DFT results

Crystal  Space group  System  Theory  Remark  Result  measured
In<sub>7</sub>P<sub>6</sub>Sb  R3m, #160  -  PET-OMat-S (machine-learned potential)  -  Hill shear modulus 27.31 GPa; Hill-averaged Young's modulus 69.91 GPa; elastic stiffness constant C<sub>11</sub> 93.18 GPa; elastic stiffness constant C<sub>12</sub> 34.46 GPa; elastic stiffness constant C<sub>13</sub> 29.20 GPa; elastic stiffness constant C<sub>33</sub> 104.4 GPa  -
PbSiO3  Pmmn  on the lattice of PbCO3  SCAN  -  electron effective mass 0.94 m0  -
BeTe<sub>2</sub>Zn  P-4m2, #115  -0.75% biaxial strain in the (001) plane  TASK  -  computed E<sub>g</sub>^dir 3.223 eV  -
Ag<sub>2</sub>S<sub>4</sub>SnZn  I-42m, #121  at 4.5 GPa  r2SCAN0  -  computed E<sub>g</sub>^dir 2.417 eV  -
BaO<sub>6</sub>RuSb<sub>2</sub>Sr<sub>2</sub>  P3m1, #156  +3% biaxial strain in the (0001) plane  LAK  -  DOS near E<sub>F</sub> (about ±0.4 eV) 0.297 states/eV per atom  -
Ba<sub>2</sub>Fe<sub>2</sub>NiO<sub>6</sub>  Cmce, #64  -  PBE+U  -  volume 15.4 A^3/atom  -
HfTe  P4/nmm  -  HSE06+D3(BJ)  doubtful: it relaxed to a cell whose proportions differ from the given one's by over 8%  computed band gap E<sub>g</sub> 0.00 eV  -
Li6Cu2In  Immm  -  SOGGA11  -  computed band gap E<sub>g</sub> 0.00 eV  -
ScSe<sub>3</sub>Si  P-31m, #162  -  PET-OMAD-S+D3(BJ) (machine-learned potential)  without LO-TO splitting  highest phonon wavenumber at q = 0 (without LO–TO splitting) 568 cm-1  -
Mo<sub>3</sub>Ti  R-3m, #166  -3% biaxial strain in the (11-20) plane  DFT (r2SCAN)  -  volume 15.2 A^3/atom  -
NiPV<sub>6</sub>  P3, #143  -  DFT (r2SCAN)  -  ΔE<sub>f</sub> -0.41 eV per atom  -
Hf4Ru3Zn  P4/mmm  at 6 GPa  r2SCAN+SOC  -  DOS near E<sub>F</sub> (about ±0.2 eV) 0.202 states/eV per atom  -
GeSe<sub>2</sub>  P4<sub>1</sub>2<sub>1</sub>2, #92  +3% shear strain between [100] and [001]  hybrid DFT (HSE06)  -  strong optical absorption onset E<sub>onset</sub> at 10 μm⁻¹ 2.712 eV; reflectivity R(λ = 589 nm) 25.04 %; optical constant n at 589 nm 3.003; imaginary refractive index (589 nm) 0.000; optical constant n at 193 nm 1.983; imaginary refractive index (193 nm) 1.787  unstrained GeSe2 (phase not stated): refractive index = 3.32 (at 589 nm, greatest principal value)
CoCu<sub>3</sub>Ti<sub>4</sub>  Pmm2, #25  -  DFT (r2SCAN)  -  volume 13.9 A^3/atom  -
PbSSe<sub>3</sub>Zn<sub>3</sub>  P3m1, #156  on the lattice of PbCd3SSe3  M05  -  computed E<sub>g</sub>^dir 2.676 eV  -
Au<sub>2</sub>Ni  C2/m, #12  -  DFT-PBEsol  -  ΔE<sub>f</sub> 0.06 eV per atom  -
NbPtTaTe<sub>6</sub>  Cm, #8  -  r2SCAN+rVV10  -  DOS near E<sub>F</sub> (about ±0.2 eV) 0.238 states/eV per atom  -
MnO<sub>4</sub>V  Pmc2<sub>1</sub>, #26  -  r2SCAN+rVV10  -  ΔE<sub>f</sub> -2.35 eV per atom  -
Ta2NbSbO10  Pm  +4.5% biaxial strain in the (010) plane  MS2  -  computed band gap E<sub>g</sub> 1.88 eV  -
Fe<sub>3</sub>RhSi<sub>4</sub>  R3, #146  -  hybrid DFT (HSE06)  doubtful  Hill shear modulus 105.4 GPa; Hill-averaged Young's modulus 262.4 GPa; elastic stiffness constant C<sub>11</sub> 309.1 GPa; elastic stiffness constant C<sub>12</sub> 96.54 GPa; elastic stiffness constant C<sub>13</sub> 99.69 GPa; elastic stiffness constant C<sub>33</sub> 332.6 GPa  -
TaN  P63/mmc  -  DFT-PBEsol  -  volume 10.6 A^3/atom  TaN (P6/mmm): volume = 11.31 Å³/atom (diffraction)
AlCs<sub>3</sub>F<sub>6</sub>  I4/mmm, #139  -  hybrid DFT (HSE06)  -  computed E<sub>g</sub>^dir 7.755 eV; harmonic average of the effective mass of holes over crystal directions 3.811 m0  -
AgAuZr<sub>2</sub>  Pmma, #51  -  PET-OMAD-S (machine-learned potential)  without LO-TO splitting  highest phonon wavenumber at q = 0 (without LO–TO splitting) 208 cm-1  -
GaNaO<sub>8</sub>W<sub>2</sub>  P-3m1, #164  -  hybrid DFT (HSE06)  -  computed band gap E<sub>g</sub> 6.24 eV  -
BaO<sub>6</sub>Sn<sub>4</sub>Sr  Amm2, #38  -  rSCAN  doubtful: it includes the strain energy of another functional's geometry  ΔE<sub>f</sub> -2.00 eV per atom  -
CaOS  Imm2, #44  -  r2SCAN+D3(BJ)-ATM  without LO-TO splitting  highest phonon wavenumber at q = 0 (without LO–TO splitting) 741 cm-1  -
Cu<sub>2</sub>Se<sub>3</sub>Si  Cc, #9  +0.75% biaxial strain in the (010) plane  DFT (r2SCAN)  -  harmonic average of the effective mass of holes over crystal directions 0.303 m0; energy relative to the unstrained structure 0.862 meV/atom; average in-plane normal stress (+ tensile, − compressive) 0.974 GPa  -
CrS  P63/mmc  -  DFT (LDA)  not the ground state; doubtful: it relaxed to a cell whose proportions differ from the given one's by over 8%  ΔE<sub>f</sub> -0.62 eV per atom  CrS (phase not stated): formation enthalpy = -155.64 kJ/mol (298 K)
C<sub>6</sub>H<sub>8</sub>N<sub>2</sub>O<sub>4</sub>S  P2<sub>1</sub>/m, #11  -  HSE06+D3  -  computed E<sub>g</sub>^dir 4.780 eV  -
AlCaCu<sub>2</sub>  R-3m, #166  -  DFT (LDA)  -  ΔE<sub>f</sub> -0.27 eV per atom  -
AgCl<sub>3</sub>Na<sub>2</sub>  P-3m1, #164  -  DFT (r2SCAN)  -  elastic stiffness constant C<sub>33</sub> 47.93 GPa; elastic stiffness constant C<sub>44</sub> 14.81 GPa; Poisson's ratio (Hill) 0.327; longitudinal wave velocity of the polycrystalline aggregate 3.976 km s⁻¹; polycrystalline shear wave velocity 2.015 km s⁻¹; Θ<sub>D</sub> (elastic) 240.8 K  -
Al<sub>2</sub>LaO<sub>6</sub>Y  R32, #155  -  DFT (r2SCAN)  -  ΔE<sub>f</sub> -3.66 eV per atom  -